Calculated properties

Crystal	Space group	System	lab value	Theory	Result
lead tantalum oxide (Pb₅Ta₄O₁₅)	C2	-	-	HSE06	volume 13.9 Å³/atom
yttrium palladium phosphide (YPdP)	P6₃/mmc	-	-	PBEsol, at 300 K with vibrations	volume at 300 K with vibrations by PBEsol 18.44 Å³ per atom
scheelite CaWO₄	-	-	formation enthalpy -1645 kJ/mol (298 K, Barin's thermochemical tables)	HSE06	energy of formation -2.67 eV/atom
ScTeBr	P2₁/m	-	-	r2SCAN+D4	volume 31.1 Å³/atom
NiAlSi	F-43m	-	-	r2SCAN	width of the clear window above the lowest plasmon 0.00 eV; width of the hyperbolic range of photon energy 0.00 eV; chroma C* 22; lightness L* 54; redness a* 8; yellowness b* -21
iridium boride (IrB)	Cmcm	-	-	r2SCAN, from the optical spectrum	plasma energy of the free electrons 3.68 eV
Li2NiO3	C2/m	-	-	r2SCAN+U	harmonic heat capacity per volume at 298 K by r2SCAN+U 3.68 MJ/(m³·K)
Ag2ZnSiS4	Pc	-	band gap 3.28 eV (monoclinic, direct)	HSE06	computed least direct gap 3.07 eV
SiBr₂	Pnma	-	SiBr2 (C2/c): volume 34.42 Å³/atom (250 K, diffraction)	r2SCAN+rVV10	volume 30.9 Å³/atom
rubidium potassium iodide (Rb₂K₂I)	P3̄m1	-	-	r2SCAN+rVV10	density 1.81 g/cm³; cohesive energy 1.65 eV/atom; states at Fermi level 0.503 per eV per atom
SmBiO₂S	P3m1	temperature: 300, carriers: holes, doping: 19	-	perturbation theory (PBEsol)	electronic permittivity, as AMSET was given it 7.5
tantalum carbide (TaC)	R3̄m	-	-	r2SCAN	net moment 0.00 μB/atom
ordered Cs₀.₅Rb₀.₅CuSe	P2₁/m	-	-	the Bethe-Salpeter equation (on r2SCAN's bands)	binding energy of the lowest singlet exciton by the Bethe-Salpeter equation 0.519 eV; height of the first bright exciton above the lowest singlet 0.000 meV; separation of the lowest singlet from the first that isn't dark 0.000 meV; total oscillator strength of the first bright exciton 2.14 per nm³; best-polarised oscillator strength of the first bright exciton 6.4 per nm³; height of the lowest singlet exciton above the lowest triplet 66.7 meV
Ra₂IBrF₂	P4mm	-	-	r2SCAN	electronic permittivity 3.19; lowest optical vibration at Γ 56 cm⁻¹; highest vibration at Γ, with the longitudinal shift 293 cm⁻¹
alpha-CaAlF₅	-	-	-	r2SCAN	computed band gap 8.21 eV
NaMgSbO₄	Imma	-	-	r2SCAN	net moment 0.00 μB/atom
sodium vanadium tungsten oxide (NaVWO₆)	P1	-	-	LDA	computed band gap 1.53 eV
Zn2SeCl2	C2	-	-	r2SCAN+rVV10	energy of formation -1.17 eV/atom
intermetallic SrPt₂Cd₂	P4/mmm	-	-	r2SCAN	phonon-limited resistivity at 300 K along the best direction in r2SCAN 10.83 μΩ cm; ratio of the highest to the lowest resistivity by direction in r2SCAN 1.11; phonon-limited resistivity at 77 K by Ziman's formula in r2SCAN 2.39 μΩ cm; rise of the phonon-limited resistivity with temperature at 300 K in r2SCAN 0.343 % per K; Drude lifetime of the electrons at 300 K 17.4 fs; plasma energy in r2SCAN 5.01 eV
Ti3SiC2	P63/mmc	-	bulk modulus 190 GPa	PBEsol, Reuss's bound at 300 K	Reuss bulk modulus at 300 K by PBEsol 189.6 GPa
intermetallic Cu₃Tl₂Ga₁₀	I4/mmm	-	-	r2SCAN with the coupling to phonons	Sommerfeld coefficient γ in r2SCAN 19.00 mJ/(mol K²)
sodium thallium chloride (NaTlCl₃)	R3	-	-	r2SCAN	electronic permittivity by r2SCAN 3.28
Rb2SnI2Br4	I4/m	-	-	r2SCAN+rVV10, averaged at 300 K	mean hole mass 1.52 mₑ
K₂Si₃O₇	R3̄m	-	-	r2SCAN	electronic permittivity 2.70; lowest optical vibration -48 cm⁻¹; highest vibration at Γ, with the longitudinal shift 1150 cm⁻¹
BaPbZr2O6	R3	-	-	r2SCAN	energy of formation -3.15 eV/atom
Bi(BF₄)F₂	P2₁	-	-	r2SCAN+rVV10	static permittivity 13.7
CdBrF	R-3m	-	-	the Bethe-Salpeter equation (on r2SCAN's bands)	binding energy of the lowest singlet exciton by the Bethe-Salpeter equation 0.368 eV
intermetallic NaCaAu₄	F4̄3m	-	-	r2SCAN	phonon-limited resistivity at 300 K 15.7 μΩ cm
CsLiO	I4/mmm	-	-	r2SCAN+U	quadrupole coupling of ⁷Li 0.830 MHz
sodium copper hydride (Na₂CuH₄)	I4/mmm	-	-	r2SCAN	volume 10.2 Å³/atom
Chevrel phase HoMo₆S₈	-	-	volume 17.87 Å³/atom (diffraction)	r2SCAN+rVV10	volume 17.8 Å³/atom
yttrium gallium telluride (YGaTe₂)	R3̄m	-	-	r2SCAN	computed least direct gap 1.09 eV